Simulation summary

- Mn3FeB2 in Fmm2, no. 42, +1% equibiaxial strain in (001): LDA V/N 8.3 Å³ per atom
- PbCsCl3 in R-3c, no. 167: HSE06 V/N 36.3 Å³ per atom [observed: PbCsCl3 (Pm-3m): volume 35.22 Å³/atom (diffraction)]